Simulation summary

| crystal | symmetry | system | method | result | experiment |
|---|---|---|---|---|---|
| Br2SZn | #5 | - | r2SCAN | net magnetic moment 0.0 μB/atom | - |
| Ca10Cr9NiO40 | #119 | - | r2SCAN+U | volume 14 Å³/atom | - |
| CaCu2LaSi3SrZn | #12 | (132) surface plane | r2SCAN | surface energy 1.0 J/m2 | - |
| MnO7Si2Sr2 melilite | - | - | r2SCAN+U | volume 14 Å³/atom | volume 14.21 Å³/atom (293 K, diffraction) |